First-principles data

Er₂NiBi₂ in R3m; r2SCAN; volume 25.4 Å³ per atom
SrAgBi in P63mc; r2SCAN; volume 30.2 Å³ per atom [observed: SrAgBi (P63/mmc): volume 29.10 Å³/atom (diffraction)]